compound & symmetry & functional & remark & theoretical band gap E$_g$ [eV] & lab value \\
\hline
orthorhombic Nd$_2$PdTe$_3$ & Pnma & HSE06 & 4f levels left out & 0.58 & - \\
Ra3SnO4 & Pmn21 & HSE06 & - & 3.10 & - \\
Ba8Ta7WO16N8 & P4mm & r2SCAN & - & 0.09 & - \\
tetragonal Ag$_2$BeSiS$_4$ & I-4 & G0W0 with spin-orbit coupling & - & 3.56 & - \\
CaAl12O19 & P63/mmc & HSE06 & - & 6.39 & - \\
hexagonal WSi$_2$ & - & HSE06 & - & 0.43 & WSi2 (hexagonal, P6222): band gap 0.4 eV (film, thermal gap from intrinsic region above 800 K, metastable phase, sheet resistivity vs temperature) \\
orthorhombic UTaO$_5$ & P222$_1$ & HSE06 & - & 3.19 & - \\
monoclinic SrCaAl$_4$O$_8$ & P2$_1$ & HSE06 & - & 5.94 & - \\
orthorhombic PtPS & Pbcn & HSE06+D3 & - & 2.40 & - \\
monoclinic Ga$_{16}$Sn$_7$TcO$_{32}$ & Cm & HSE06 & - & 2.80 & - \\
CdGaSbTe & R3m & HSE06+D3 & - & 0.87 & - \\
orthorhombic TaTe$_5$ & Cmcm & r2SCAN & - & 0.00 & - \\
monoclinic Li$_2$MgGeO$_4$ & Pc & HSE06 & - & 5.90 & Li2MgGeO4 (orthorhombic Pmn2_1, Pmn21): band gap 5.47 eV (powder, 300 K, diffuse reflectance spectroscopy) \\
tetragonal LiNbWO$_6$ & P-42$_1$m & r2SCANh & - & 3.73 & - \\
Sr2PaO4 & Pbam & r2SCAN+rVV10 & - & 0.14 & - \\
trigonal Mg$_4$Ta$_2$O$_9$ & P3c1 & r2SCAN & - & 4.75 & - \\
cubic Zn$_3$BeTe$_4$ & P-43m & DD-r2SCANH with spin-orbit coupling & - & 2.74 & - \\
monoclinic Pd$_8$Zn$_2$Sb & C2/m & r2SCAN & - & 0.00 & - \\
CaZnSnS4 & Fdd2 & HSE06 & - & 3.23 & - \\
tetragonal MgCd$_2$ZnSe$_4$ & I-4 & r2SCAN & - & 1.73 & - \\
Ba3Mg8Sb(PO4)8 & P-1 & r2SCAN0 & - & 3.58 & - \\
hexagonal CaCuSb & P6$_3$/mmc & HSE06 & - & 0.29 & - \\
Mg15WSi16O48 & Cm & r2SCAN & - & 1.58 & - \\
orthorhombic Y$_2$(SeO$_4$)$_3$ & Pbcn & HSE06 & - & 6.44 & - \\
trigonal Ba$_3$YMg$_8$(PO$_4$)$_8$ & P-3 & r2SCAN0 & - & 1.23 & - \\
NaEuHg6 & P-6m2 & r2SCAN & - & 0.00 & - \\
MnTi7O8(SO4)8 & P1 & r2SCAN & - & 1.96 & - \\
hexagonal YGa$_2$ & P6/mmm & r2SCAN+rVV10 & - & 0.00 & band gap 0 eV (C32, a metal, no gap) \\
CuAu-type InGaP$_2$ & - & HSE06 & - & 1.82 & InGaP2 (phase not stated): band gap 1.8 eV \\
monoclinic Cu$_3$PSe$_3$S & Cm & HSE06 & - & 1.13 & - \\
Fe5RhGa6 & Cmmm & r2SCAN & - & 0.00 & - \\
monoclinic Zn$_{16}$Si$_{16}$Sb$_{31}$As & C2 & HSEsol & - & 1.08 & - \\